formula	symmetry	theory	atomic volume [Å³ per atom]	expt.
ThNi5	P6/mmm	MACE-MPA-0 (machine-learned potential)	14.1	volume = 14.02 Å³/atom (diffraction)